Simulation summary

- rock salt lanthanum monoarsenide in Fm-3m, at 3 GPa: GGA-PBE V/N 28.5 Å3/atom; vs measured: LaAs (Fm-3m) at ambient pressure: volume 29.09 Å³/atom (diffraction)
- ZrTa in Cmmm: PET-OMAD-S (machine-learned potential) V/N 19.3 Å3/atom
- Sn2SSe in Pmc21: DFT-LDA V/N 24.4 Å3/atom
- NiCuAl3 in P3m1, at 5 GPa: GGA-PBEsol V/N 13.5 Å3/atom